formula; space group; system; functional; volume per atom [Å^3/atom]; measured
Hf2TiN3 (hafnium titanium nitride); P-3m1; -; PBEsol; 10.7; -
fluorite-type SrCl2; Fm-3m; -; PBEsol; 27.6; volume = 28.30 Å³/atom (diffraction)
CdSnF6; R-3; -; PBEsol; 15.4; volume = 15.06 Å³/atom (diffraction)
cubic Laves phase LaPt2; -; -; r2SCAN; 19.9; volume = 19.43 Å³/atom (diffraction)
Mg2Si (magnesium silicide); Fm-3m; uniaxially strained by -1.2% along [111]; r2SCAN; 20.9; unstrained Mg2Si (Fm-3m): volume = 21.34 Å³/atom (diffraction)
half-Heusler MgCuBi; F-43m; -; PBEsol; 21.2; -
alpha-BeSO4; -; under biaxial strain of +1.2% in the (001) plane; PBEsol; 12.0; unstrained BeSO4 (I-4): volume = 11.59 Å³/atom (diffraction)
ScAgO2 (scandium silver oxide); P63/mmc; -; PET-MAD-S 1.6 (machine-learned potential); 13.8; -
AlB2-type TaB2; P6/mmm; uniaxially strained by -2.4% along [11-20]; PBE; 9.1; unstrained TaB2 (P6/mmm): volume = 8.81 Å³/atom (diffraction)
WGeC2; P3m1; -; PET-OMAD-S (machine-learned potential); 12.4; -
L12 Pt3Sn; Pm-3m; +2% biaxial strain in the (001) plane; r2SCAN; 16.5; unstrained Pt3Sn (Pm-3m): volume = 16.00 Å³/atom (diffraction)
LiBGeO4; I-4; at p = 1.5 GPa; rev-vdW-DF2; 10.0; LiBGeO4 (I-4) at ambient pressure: volume = 9.99 Å³/atom (diffraction)
MoSiC2; P63mc; -; PBEsol; 11.5; -
AgHF2; R-3m; -; PET-OMAD-S (machine-learned potential); 13.8; -
zinc-blende BP; F-43m; +1% uniaxial strain along [111]; PBEsol; 11.7; unstrained BP (F-43m): volume = 11.77 Å³/atom (diffraction)
4H-Au; P63/mmc; -; r2SCAN; 17.6; Au (Fm-3m): volume = 16.96 Å³/atom (diffraction)
ZnTe (zinc telluride); F-43m; at p = 3 GPa; bond-order (force field); 26.2; ZnTe (F-43m) at ambient pressure: volume = 28.22 Å³/atom (diffraction)
NaAg2; Fd-3m; -; PBEsol; 20.2; volume = 20.72 Å³/atom (diffraction)
ordered Si0.5Ge0.25Sn0.25; P-4m2; under biaxial strain of -2% in the (001) plane; CHGNet 0.3.0 (machine-learned potential); 24.6; -
zinc-blende ZnSe; F-43m; -; rev-vdW-DF2; 23.5; volume = 22.76 Å³/atom (diffraction)
ordered Mg0.5Zn0.5O; I41/amd; -; r2SCAN; 9.5; -
CsNaS (cesium sodium sulfide); P4/nmm; -; PBEsol; 29.3; volume = 30.43 Å³/atom (diffraction)
beta-BeO; -; -; PBEsol; 7.1; volume = 6.97 Å³/atom (diffraction)
θ-Al2Cu; I4/mcm; -; EAM (force field); 14.7; volume = 14.96 Å³/atom (diffraction)